How well do first-principles methods describe Sr2NiReO6 (I4/m)?

Lattice constant a
- calculated, r2SCAN: 5.514 Å
- experiment: 5.545 Å (neutron diffraction)

Volume
- calculated, r²SCAN+U: 12.18 Å³/atom
- calculated, r2SCAN: 12.11 Å³/atom
- calculated, r²SCAN+U+rVV10: 12.06 Å³/atom
- calculated, PET-OMat-S (machine-learned potential): 12.58 Å³/atom
- experiment: 12.17 Å³/atom (diffraction)

Lattice constant c
- calculated, r2SCAN: 8.019 Å
- experiment: 7.918 Å (diffraction)